First-principles data

Experiment gives VSi2 (P6422) a shear modulus of 142 GPa, a Young's modulus of 331 GPa, a Poisson's ratio of 0.167, a density of 4.7 g/cm³ (hexagonal) and a bulk modulus of 167.2 GPa (single crystal, Hill average of measured single-crystal elastic constants). When C40 VSi2 [P6422] is calculated with r2SCAN meta-GGA, the G is 163 GPa, the tensile modulus is 379 GPa, the ν is 0.16, the theoretical density is 4.75 g/cc, the bulk modulus B is 187 GPa and the elastic anisotropy index Aᵁ is 0.06.